Computed values

- Zn2NbOCl6 in No. 12: r2SCAN+rVV10 ρ_calc 3.37 g/cm³, atomisation energy per atom 3.77 eV per atom
- Mo3Rh in Pm-3n: DFT (PBE) formation enthalpy 0.00 eV per atom
- AuCl in No. 141: optB86b-vdW formation enthalpy -0.28 eV per atom; vs observed: formation enthalpy -35 kJ/mol (298 K, thermochemical tables)
- CaTa2(BO3)4 in P-1: HSE06 hybrid DFT calculated E_g^SOC 5.62 eV
- BaNiS2 in No. 129: r2SCAN+rVV10 ρ_calc 4.93 g/cm³, decomposition energy ΔE_d (compound minus competing phases) 18 meV/atom, atomisation energy per atom 4.78 eV per atom, N(E_F) 0.26 per eV per atom; vs observed: density 4.94 g/cm³ (tetragonal, single crystal, directly measured density)
- AuGa in No. 198: r2SCAN meta-GGA flat-surface absorptance averaged over the solar spectrum 15 %, −Re(ε)/Im(ε) at a wavelength of 633 nm 1.15, reflectance at 633 nm 81 %, daylight transmittance at a film thickness of 10 nm 14 %, variation of reflectance R with polarisation at 633 nm 0 points, principal plasma energy ratio ħω_p,mid/ħω_p,max 1
- Ni2GaAl2Si in No. 115: r2SCAN meta-GGA magnetic moment per atom 0.00 μB per atom
- MgZn3Ti2O8 in P2221: HSE06 hybrid DFT calculated E_g^dir 4.17 eV
- YB3O6 in No. 72: r2SCAN meta-GGA ρ_calc 3.69 g/cm³, decomposition energy ΔE_d (compound minus competing phases) 0 meV/atom, atomisation energy per atom 6.94 eV per atom
- LiSc3C4 in Immm: PBEsol, harmonic softest optical mode frequency at q = 0 in GGA-PBEsol (negative if unstable) 211 1/cm, highest Γ-point phonon frequency without LO-TO splitting (PBEsol) 1231 1/cm, min ω_ph(q) over cell-doubling q (PBEsol, < 0 if imaginary) 127 1/cm, most negative imaginary-mode wavenumber calculated with the PBEsol functional (0 if none) 0 1/cm, PBEsol highest phonon frequency ω_max 1231 1/cm, centroid of the PBEsol phonon density of states 418 1/cm
- PdPt2In3 in Cmmm: r2SCAN+rVV10 magnetic moment per atom 0.00 μB per atom
- Sc7P3 in No. 186: PBEsol, at 300 K with vibrations finite-temperature volume V at 300 K (DFT-PBEsol, vibrations included) 19.29 Å³/atom
- BeBrCl in No. 65: r2SCAN+rVV10 lowest optical phonon frequency 27 1/cm, maximum zone-center phonon frequency with LO-TO splitting 650 1/cm, summed width of the hyperbolic frequency windows 192 1/cm, lowest polar transverse optical phonon frequency ω_TO 410 1/cm
- double perovskite Cs2NaYI6 in Fm-3m: r2SCAN meta-GGA formation enthalpy -1.70 eV per atom
- half-Heusler ZrIrAs: r2SCAN meta-GGA ρ_calc 10.37 g/cm³, decomposition energy ΔE_d (compound minus competing phases) -44 meV/atom, atomisation energy per atom 6.29 eV per atom
- GaTeCl in Pmn21: r2SCAN+D4 with independent particles and HSE06's gap Abbe number (ν_d) 10.7
- RbB2F7 in No. 5: PBE0 calculated E_g^dir 10.83 eV, ρ_calc 2.15 g/cm³
- SiSe2 in I-42d: r2SCAN+rVV10 electron DOS mass 1.42 m₀, electron effective mass in the lightest direction 0.44 m₀, heaviest principal electron mass 0.74 m₀, splitting between the lowest and next conduction bands at the conduction band minimum 0.27 eV, hole density-of-states effective mass 2.88 m₀, lowest hole effective mass in any crystal direction 1.04 m₀
- Rh2Te3 in R-3: r2SCAN meta-GGA mean atomic volume 23.4 Å³/atom
- (BCl3)(BI3) in No. 174: r2SCAN+rVV10 mean atomic volume 34.2 Å³/atom
- TaNbTe2I2 in No. 44: r2SCAN+rVV10 magnetic moment per atom 0.00 μB per atom
- Cs3Pb2I3Cl4 in No. 139: r2SCAN+rVV10 ρ_calc 4.47 g/cm³, decomposition energy ΔE_d (compound minus competing phases) 15 meV/atom, atomisation energy per atom 3.16 eV per atom
- Ag2GeS3 in No. 36: HSE06 hybrid DFT mean atomic volume 22.7 Å³/atom; vs observed: volume 22.06 Å³/atom (diffraction)
- TlNO3 in No. 160: r2SCAN meta-GGA mean atomic volume 16.6 Å³/atom; vs observed: TlNO3 (Pnma): volume 15.61 Å³/atom (300 K, diffraction)